{"formula": "triclinic C4H4O2", "sg": "#2", "case": "at 1 GPa", "xc": "r²SCAN+D3(BJ)", "remark": "doubtful", "harmonic average of the effective mass of holes over crystal directions [m_0]": 2.817}
{"formula": "tetragonal CaPb4Se5", "sg": "#87", "xc": "PET-OMat-S (machine-learned potential)", "heat of formation [eV atom⁻¹]": -0.85}
{"formula": "trigonal MnNi3Ga2", "sg": "#164", "case": "magnetic ordering: UUD", "xc": "PBEsol", "total magnetic moment per atom [μB per atom]": 0.22}
{"formula": "monoclinic Li4CoSn2S7", "sg": "#5", "xc": "HSE06", "harmonic average of the effective mass of holes over crystal directions [m_0]": 0.715, "largest local magnetic moment (spin contribution) [μB]": 2.594}
{"formula": "trigonal sodium hexafluorotitanate", "sg": "#162", "case": "at the lattice parameters of Ag2TiF6", "xc": "PET-MAD-S 1.6+D3(BJ) (machine-learned potential)", "modulus of rigidity (Hill average) [GPa]": 15.97, "isotropic Young's modulus in the Voigt–Reuss–Hill (VRH) scheme [GPa]": 39.06, "elastic tensor component C11 [GPa]": 40.32, "elastic tensor component C12 [GPa]": 12.10, "elastic tensor component C13 [GPa]": 12.83, "elastic tensor component C33 [GPa]": 58.07}
{"formula": "MgMnCo2", "sg": "R-3m", "xc": "HSEsol", "total magnetic moment per atom [μB per atom]": 0.85}
{"formula": "tetragonal ZrPt4Au4", "sg": "#139", "case": "sheared by +0.75% between the [100] and [001] axes", "xc": "PET-OMat-S (machine-learned potential)", "energy difference ΔE with respect to the unstrained lattice [meV per atom]": 0.167, "σ_shear [GPa]": 0.431}
{"formula": "trigonal Mg3SSe2", "sg": "#156", "xc": "PBEsol", "m_e* [m_0]": 0.21}
{"formula": "monoclinic Ti2WAl2", "sg": "#12", "case": "at 5 GPa", "xc": "HSEsol", "mean atomic volume [Å³/atom]": 15.1}
{"formula": "chalcopyrite silver aluminum selenide", "xc": "r2SCAN", "θ_D^el [K]": 218.3}
{"formula": "CeCoNiAs2", "sg": "P4/nmm", "case": "-2.4% uniaxial strain along [110]", "xc": "r2SCAN", "mean lateral strain ε_lat [%]": 0.835}
{"formula": "BaNb6O16", "sg": "Amm2", "xc": "HSE06", "heat of formation [eV atom⁻¹]": -2.81}
{"formula": "orthorhombic Hf3Rh", "sg": "#63", "xc": "PET-OMat-S (machine-learned potential)", "B_0 [GPa]": 124}
{"formula": "tetragonal CsK2RhO2", "sg": "#139", "xc": "HSE06", "total magnetic moment per atom [μB per atom]": 0.33}
{"formula": "hexagonal MoCo3", "sg": "#187", "xc": "EAM (force field)", "mean atomic volume [Å³/atom]": 12.6, "measured": "MoCo3 (P63/mmc): volume = 11.69 Å³/atom (diffraction)"}
{"formula": "monoclinic C8H8BrNSe2", "sg": "#4", "xc": "SOGGA11", "m_e* [m_0]": 3.10}
{"formula": "monoclinic ScGa3N2As2", "sg": "#8", "case": "at 3 GPa", "xc": "PET-MAD-S 1.6 (machine-learned potential)", "mean atomic volume [Å³/atom]": 16.6}
{"formula": "rhombohedral tristrontium dibismuthide", "sg": "#148", "xc": "PET-MAD-S 1.6 (machine-learned potential)", "elastic tensor component C44 [GPa]": 17.37, "VRH Poisson's ratio": 0.223, "polycrystalline longitudinal sound velocity [km/s]": 2.962, "S-wave velocity of the polycrystalline material [km/s]": 1.769, "θ_D^el [K]": 169.5}
{"formula": "monoclinic TiPdPt6", "sg": "#12", "xc": "HSE06", "calculated band-gap energy [eV]": 0.00}
{"formula": "triclinic C4H4GaI3N2", "sg": "#2", "case": "at 6 GPa", "xc": "r²SCAN+D3(BJ)", "cell parameter a [angstrom]": 6.567, "lattice parameter b [angstrom]": 8.626, "c-axis lattice parameter [angstrom]": 8.591, "density [g/cm³]": 4.209, "average nearest-neighbour interatomic distance [angstrom]": 1.479, "minimum first-shell distance around N [angstrom]": 1.326, "measured": "C4H4GaI3N2 (P-1): a = 7.149, b = 9.399, c = 9.517 Å (single crystal, 123 K, single-crystal X-ray diffraction, on the paper's own axes)"}
{"formula": "tetragonal CuFePb", "sg": "#129", "xc": "rVV10", "heat of formation [eV atom⁻¹]": 0.29}
{"formula": "tetragonal K2MgCl2I2", "sg": "#139", "case": "at 1 GPa", "xc": "GW (G0W0 from PBEsol)", "strong optical absorption onset E_onset at 10 μm⁻¹ [eV]": 7.234, "spectral reflectance at 589 nm [%]": 7.187, "real part of the complex refractive index at 589 nm": 1.733, "Im(ñ) at 589 nm": 0.000, "real part of the complex refractive index at 193 nm": 2.111, "Im(ñ) at 193 nm": 0.067}
{"formula": "Cd2HgZnS4", "sg": "Cm", "xc": "PBEsol", "m_e* [m_0]": 0.09}
{"formula": "orthorhombic Ge5Si4C", "sg": "#44", "case": "(001) plane strained biaxially by +1.5%", "xc": "r2SCAN", "DOS near E_F (about ±0.2 eV) [states/eV per atom]": 0.034, "energy difference ΔE with respect to the unstrained lattice [meV per atom]": 4.496, "mean in-plane stress σ_∥ (positive = tensile) [GPa]": 2.537}
{"formula": "hexagonal Ti2Sn", "sg": "#194", "xc": "HSE06", "B_0 [GPa]": 129}
{"formula": "trigonal HfTiVTe6", "sg": "#156", "case": "(0001) plane strained biaxially by +0.8%", "xc": "TM", "total magnetic moment per atom [μB per atom]": 0.14}
{"formula": "monoclinic Y5ScNi2Zn4", "sg": "#12", "case": "(001) plane strained biaxially by +2%", "xc": "r²SCAN+rVV10+SOC", "calculated band-gap energy [eV]": 0.00}
{"formula": "Rb2K2CdBi2", "sg": "R-3m", "xc": "GAM", "mean atomic volume [Å³/atom]": 54.1}
{"formula": "hexagonal MoIr3", "sg": "#194", "case": "(0001)-plane biaxial strain: -1.5%, cell clamped out of plane", "xc": "BLYP", "remark": "doubtful: the average over energy may be far from the value at the Fermi level itself, and can even change the other way", "DOS near E_F (about ±0.2 eV) [states/eV per atom]": 0.604}
{"formula": "orthorhombic Tl2O2ClBr", "sg": "#25", "xc": "SCAN+rVV10", "calculated lowest direct bandgap [eV]": 1.059}
{"formula": "trigonal ZrSn2Se6", "sg": "#163", "xc": "MVS", "calculated lowest direct bandgap [eV]": 0.998}
{"formula": "orthorhombic Ti2Mo5Co", "sg": "#47", "case": "uniaxial strain ∥ [100]: +1%", "xc": "r2SCAN", "DOS near E_F (about ±0.2 eV) [states/eV per atom]": 0.700, "degree of spin polarisation around E_F [%]": 16.49, "largest local magnetic moment (spin contribution) [μB]": 1.537, "energy difference ΔE with respect to the unstrained lattice [meV per atom]": 1.228, "uniaxial stress (+ tensile, − compressive) [GPa]": 2.666}